{"compound": "monoclinic Pt₃NiGe₂Si₂", "space_group": "Pm", "method": "PET-OMat-S (machine-learned potential)", "average volume per atom [Å^3/atom]": 15.3}
{"compound": "simple cubic Sb", "system": "at 4.5 GPa", "expt.": "Sb (Pm-3m) at ambient pressure: volume = 31.55 Å³/atom (diffraction)", "method": "r2SCAN", "average volume per atom [Å^3/atom]": 27.5}
{"compound": "trigonal Cd₃SeTe₂", "space_group": "P3m1", "method": "PET-OMAD-S (machine-learned potential)", "average volume per atom [Å^3/atom]": 32.1}
{"compound": "rhombohedral NiAgCu₂", "space_group": "R3m", "method": "EAM (force field)", "average volume per atom [Å^3/atom]": 13.3}
{"compound": "cubic Ni₂MnGa", "space_group": "Fm3̄m", "method": "PBEsol", "average volume per atom [Å^3/atom]": 11.6}
{"compound": "L12 FeNi3", "space_group": "Pm-3m", "expt.": "volume = 11.14 Å³/atom (diffraction)", "method": "SevenNet-0 (machine-learned potential)", "average volume per atom [Å^3/atom]": 11.0}
{"compound": "monoclinic Ni₄GeSi₃", "space_group": "P2₁", "system": "at 6 GPa", "method": "MACE-MPA-0 (machine-learned potential)", "average volume per atom [Å^3/atom]": 12.0}
{"compound": "tetragonal Pb₂ZrSnO₆", "space_group": "P4mm", "method": "LDA", "average volume per atom [Å^3/atom]": 13.7}
{"compound": "MgPbO2", "space_group": "P4mm", "method": "MACE-MPA-0+D3(BJ) (machine-learned potential)", "average volume per atom [Å^3/atom]": 17.0}
{"compound": "tetragonal HfTlAlP₂", "space_group": "P4̄m2", "method": "PET-OMAD-S (machine-learned potential)", "average volume per atom [Å^3/atom]": 24.3}
{"compound": "Zr2InS3", "space_group": "P-3m1", "method": "LDA", "average volume per atom [Å^3/atom]": 20.2}
{"compound": "Ni3Ga2Sb2", "space_group": "C2/m", "method": "PBE", "average volume per atom [Å^3/atom]": 17.3}
{"compound": "Ni2InSb", "space_group": "P21", "method": "PBEsol", "average volume per atom [Å^3/atom]": 16.1}
{"compound": "orthorhombic Ti₈CN₃", "space_group": "C222", "system": "+3.6% biaxial strain in the (001) plane", "method": "GFN1-xTB (tight binding)", "average volume per atom [Å^3/atom]": 12.8}
{"compound": "tetragonal Si₅C₄Ge", "space_group": "I4̄", "system": "+1% biaxial strain in the (001) plane", "method": "PET-OMAD-S+D3(BJ) (machine-learned potential)", "average volume per atom [Å^3/atom]": 11.9}
{"compound": "orthorhombic RuB₂", "space_group": "Pmmn", "system": "+2% uniaxial strain along [001]", "expt.": "unstrained RuB2 (Pmmn): volume = 8.97 Å³/atom (diffraction)", "method": "optB88-vdW", "average volume per atom [Å^3/atom]": 9.3}
{"compound": "orthorhombic Ga₃Al₃NAs₅", "space_group": "Pmm2", "system": "-1.6% biaxial strain in the (001) plane", "method": "MACE-MPA-0 (machine-learned potential)", "average volume per atom [Å^3/atom]": 21.0}
{"compound": "BSb", "space_group": "P63mc", "method": "PET-OMat-S (machine-learned potential)", "average volume per atom [Å^3/atom]": 18.4}
{"compound": "monoclinic InVP₂Cl₂", "space_group": "Pm", "system": "-1% biaxial strain in the (100) plane", "method": "rev-vdW-DF2", "average volume per atom [Å^3/atom]": 20.8}
{"compound": "MgHg3Te4", "space_group": "Cm", "method": "PBEsol", "average volume per atom [Å^3/atom]": 34.4}
{"compound": "rhombohedral CdCl₂", "space_group": "R3̄m", "expt.": "volume = 24.94 Å³/atom (diffraction)", "method": "r2SCAN+rVV10", "average volume per atom [Å^3/atom]": 24.6}
{"compound": "orthorhombic Na₄LiCoO₄", "space_group": "Pmn2₁", "method": "PBE+U", "average volume per atom [Å^3/atom]": 13.4}
{"compound": "monoclinic Sn₂GeSe₆", "space_group": "C2/m", "method": "PBE+D3(BJ)", "average volume per atom [Å^3/atom]": 24.6}
{"compound": "trigonal Mg₅ZnO₆", "space_group": "P31m", "system": "at 20 GPa", "method": "PET-OMAD-S (machine-learned potential)", "average volume per atom [Å^3/atom]": 9.9}
{"compound": "trigonal PbSi₃C₂Ge₂", "space_group": "P3m1", "method": "GFN1-xTB (tight binding)", "average volume per atom [Å^3/atom]": 17.3}
{"compound": "hexagonal LaBr₃", "system": "+1.2% biaxial strain in the (0001) plane", "expt.": "unstrained LaBr3 (P63/m): volume = 30.98 Å³/atom (diffraction)", "method": "PBEsol", "average volume per atom [Å^3/atom]": 30.6}
{"compound": "monoclinic VBrCl", "space_group": "Cm", "system": "+0.5% uniaxial strain along [100]", "method": "MACE-MPA-0+D3(BJ) (machine-learned potential)", "remark": "doubtful", "average volume per atom [Å^3/atom]": 23.1}
{"compound": "monoclinic Nb₂CN", "space_group": "Pm", "method": "CHGNet 0.3.0 (machine-learned potential)", "average volume per atom [Å^3/atom]": 11.3}
{"compound": "orthorhombic HfMoCo₂Si₂", "space_group": "Pmc2₁", "system": "+0.75% biaxial strain in the (001) plane", "method": "PBE", "average volume per atom [Å^3/atom]": 13.6}
{"compound": "rhombohedral CdAuAlSe₄", "space_group": "R3m", "method": "PBEsol", "average volume per atom [Å^3/atom]": 24.5}
{"compound": "cubic Ca₆SiGeN₂", "space_group": "Fm3̄m", "method": "MACE-MPA-0 (machine-learned potential)", "average volume per atom [Å^3/atom]": 24.0}
{"compound": "orthorhombic NiGe", "space_group": "Pnma", "system": "+0.8% uniaxial strain along [100]", "expt.": "unstrained NiGe (Pnma): volume = 13.40 Å³/atom (diffraction)", "method": "PBE", "average volume per atom [Å^3/atom]": 13.8}